Computed values

r2SCAN gives AlInGaBSb3As in Pm a cell volume per atom of 26.0 Å³/atom.
r²SCAN+SOC predicts that monoclinic ScGe (scandium germanide) in No. 11 has a cell volume per atom of 19.1 Å³/atom.
r²SCAN+rVV10 predicts that Cd2SnSiAsSb3 in P1 has a cell volume per atom of 30.4 Å³/atom.
MS1 predicts that Hg4STe3 in P3m1 has a cell volume per atom of 32.6 Å³/atom.
LDA predicts that In3AlAs3Bi in R3m has a cell volume per atom of 28.3 Å³/atom.
r2SCAN gives cubic intermetallic ZnCd2 in No. 225 a cell volume per atom of 21.5 Å³/atom.
PBEsol predicts that tetragonal intermetallic CaScGa in No. 129 has a cell volume per atom of 25.3 Å³/atom.
MACE-MPA-0+D3(BJ) (machine-learned potential) predicts that monoclinic ClI2Rh in No. 12 has a cell volume per atom of 28.8 Å³/atom.
r2SCAN predicts that cubic intermetallic ZrAuIn in No. 216 (-1.5% biaxial strain in the (111) plane) has a cell volume per atom of 22.1 Å³/atom.
PBEsol predicts that monoclinic Pb3SSe2 in No. 12 has a cell volume per atom of 27.5 Å³/atom.
PET-OMat-S (machine-learned potential) gives orthorhombic AlBi2In3Sb2 in No. 42 a cell volume per atom of 36.6 Å³/atom.
r2SCAN gives orthorhombic Bi4O4Se3 in No. 38 a cell volume per atom of 19.8 Å³/atom.
When unstrained BP (F-43m) is measured, the volume is 11.68 Å³/atom (diffraction). PBEsol gives zinc blende BP in No. 216 (-2.4% uniaxial strain along [001]) a cell volume per atom of 11.4 Å³/atom.
LDA predicts that Zr2SiGeO8 in I-4m2 has a cell volume per atom of 11.1 Å³/atom.
LDA gives orthorhombic BeMg4Se3Te2 in No. 44 a cell volume per atom of 26.0 Å³/atom.
PBEsol gives monoclinic CdHg2ZnS4 (cadmium mercury zinc sulfide) in No. 8 a cell volume per atom of 23.5 Å³/atom.
B3LYP predicts that rhombohedral KLi2P (potassium lithium phosphide) in No. 160 has a cell volume per atom of 24.0 Å³/atom.
r2SCAN predicts that CoNiW2P4 in P-3m1 has a cell volume per atom of 13.2 Å³/atom.
HSE06 gives BaSrAsI in R3m (-1.6% biaxial strain in the (11-20) plane) a cell volume per atom of 38.3 Å³/atom.
GFN1-xTB (tight binding) gives trigonal CGe5Si2 in No. 156 a cell volume per atom of 20.9 Å³/atom.
HSE06 gives orthorhombic CuGaSTe in No. 24 a cell volume per atom of 23.1 Å³/atom.
rev-vdW-DF2 gives Lu3ScB8 in P6/mmm a cell volume per atom of 10.8 Å³/atom.
r2SCAN gives orthorhombic intermetallic Y2Cu2Sn in No. 65 a cell volume per atom of 21.2 Å³/atom.
PET-MAD-S 1.6 (machine-learned potential) predicts that monoclinic Al3AsInPSb2 in No. 8 has a cell volume per atom of 26.7 Å³/atom.